First-principles data

With vdW-DF3-opt2, we obtain for monazite-type cerium orthophosphate a calculated least direct gap of 0.13 eV.
Calculations on YAlO3 (Pnma) with r2SCANh yield an electronic permittivity of 3.71. Measurements on it find an electronic permittivity of 3.677 (orthorhombic distorted perovskite (Pbnm), single crystal, along a, 300 K, spectroscopic ellipsometry).
With HSEsol, we obtain for cubic Laves phase LaPt2 a formation energy of -1.20 eV/atom.
Calculations on ilmenite-type magnesium metatitanate with PBEsol yield a volume of 10.2 Å³/atom. In the lab, it shows a volume of 10.26 Å³/atom (diffraction).
Calculations on delta-CsPbI3 (Pnma) with PBEsol yield a volume of 43.7 Å³/atom. Measurements on it find a volume of 44.39 Å³/atom (293 K, diffraction).
Calculations on thortveitite-type manganous pyrophosphate (C2/m, No. 12) with B3LYP (remark: in its own antiferromagnetic order) yield a magnetic moment of 0.00 μB/atom.
Calculations on cubic boron arsenide with vdW-DF-cx yield a bulk modulus of 136 GPa. When it is measured, the bulk modulus is 148 GPa (cubic).
Calculations on BiCdO2Cl (P2_1/m, No. 11) (on the r2SCAN+rVV10 structure) with G0W0 from r2SCAN, plus r2SCAN's shift by spin-orbit coupling yield a calculated band gap of 4.56 eV.
With BLYP, we obtain for cubic zinc(II) sulfide a formation energy of -0.88 eV/atom. In experiments on it, the formation enthalpy is -206 kJ/mol, or -1.07 eV/atom (298 K, thermochemical tables).
Calculations on K3Nb2AsSe11 (Cc, No. 9) with r2SCANh yield a volume of 28.9 Å³/atom. In experiments on K3Nb2AsSe11 (Cc), the volume is 27.76 Å³/atom (diffraction).
With BLYP, we obtain for BaFeSi4O10 (P4/ncc, No. 130) a calculated least direct gap of 1.17 eV.
With PBEsol, we obtain for YFe3 (R-3m, No. 166) a formation energy of -0.04 eV/atom.
Calculations on antifluorite Be2B (Fm-3m) with LAK yield a bulk modulus of 150 GPa. When it is measured, the bulk modulus is 126 GPa (ceramic, ultrasonic velocity).
With r2SCAN+D3, we obtain for nickel thiophosphate (NiPS3) (C2/m, No. 12) a volume of 18.4 Å³/atom.
With PBEsol, we obtain for zircon-type ScPO4 (I41/amd) a calculated least direct gap of 4.97 eV.
Calculations on h-lutetium manganite (P6_3cm, No. 185) with PBE0 yield a spin moment of Mn of 3.23 μB. Experimentally, it has an ordered moment of 3.3 μB (for Mn, 10 K, neutron powder diffraction).